ScSeF [P4/nmm, tetragonal]; SCAN+rVV10; formation enthalpy: -2.88 eV atom⁻¹
cubic SrTiO3 [Pm-3m], +1.12% shear strain between [110] and [001]; r²SCAN; theoretical band gap Eg: 2.23 eV; vs measured: unstrained SrTiO3 (Pm-3m): band gap 3.2 eV (298 K)
TiNiGe [Pnma, orthorhombic], +1% uniaxial strain along [010]; HSE12s (remark: doubtful: the gap is so narrow that the bands may be crossed or inverted); theoretical band gap Eg: 0.11 eV
K2MgSnS4 [I-42m, tetragonal]; r²SCAN (remark: without LO-TO splitting); top zone-centre optical mode: 374 cm⁻¹
Mg3ZnS4 [R-3m, rhombohedral]; r²SCAN; theoretical band gap Eg: 2.30 eV
V2WSi6 [C222, orthorhombic]; r²SCAN; atomic volume: 12.8 Å³ per atom
Be2ZnHgS4 [P-42m, tetragonal], +0.5% biaxial strain in the (001) plane; r²SCAN (remark: without LO-TO splitting); top zone-centre optical mode: 532 cm⁻¹
HfTi2In3 [P-3m1]; AM05 (remark: doubtful: it includes the strain energy of another functional's geometry); formation enthalpy: -0.07 eV atom⁻¹
MgZn7Si4 [P-43m, cubic]; GGA-PBEsol; atomic volume: 16.9 Å³ per atom
Hf3NiN [Cmcm, orthorhombic]; AM05; formation enthalpy: -1.13 eV atom⁻¹
Sb2ScAlO6 [R3m], +0.75% shear strain between [1-100] and [0001]; GGA-PBEsol; E_strained − E_unstrained: 0.054 meV atom⁻¹; shearing stress (τ): 0.180 GPa
CdBr3 [C2]; HSE (remark: doubtful: it relaxed to a cell whose proportions differ from the given one's by over 8%); theoretical direct band gap: 3.678 eV
CdMg2S2Se [Cmc2_1, orthorhombic]; r²SCAN; me*: 0.24 m_0
GaIn2AlN4 [I-4, tetragonal]; GGA-PBEsol; elastic Debye temperature θD: 507.5 K
Ba2SrCa [F-43m, cubic]; GGA-PBEsol (remark: doubtful); λ: 0.345; electron mean free path λ (300 K): 3.956 nm
cubic distrontium silicide [Fm-3m, cubic], -1.6% biaxial strain in the (001) plane; GGA-PBEsol (remark: doubtful: the gap is so narrow that the bands may be crossed or inverted); theoretical band gap Eg: 0.10 eV
Cu2CdGeSe2S2 [P1, triclinic]; r²SCAN; theoretical band gap Eg: 0.47 eV
Ba6SnPb2Ge3 [C2, monoclinic]; PET-OMat-S (machine-learned potential); formation enthalpy: -0.59 eV atom⁻¹
AgCu2Al [Ama2, orthorhombic]; SCAN; DOS within ~0.2 eV of EF: 0.295 states/eV per atom
Cs2PdF6 [P-3m1, trigonal]; r²SCAN; atomic volume: 18.5 Å³ per atom; vs measured: Cs2PdF6 (Fm-3m): volume 20.25 Å³/atom (diffraction)
Ge2CN4 [Aea2, orthorhombic]; HSE; theoretical direct band gap: 5.269 eV
Li2GaScO4 [I-4, tetragonal], on the lattice of Li2GaAlO4; HSEsol; theoretical direct band gap: 6.583 eV
WRu [P-1, triclinic]; PET-OMat-S (machine-learned potential); atomic volume: 15.0 Å³ per atom
Ga3Al3TeSe2S3 [P31m, trigonal], -2% biaxial strain in the (0001) plane; LDA; E_strained − E_unstrained: 7.323 meV atom⁻¹; mean biaxial stress (tension positive): -2.527 GPa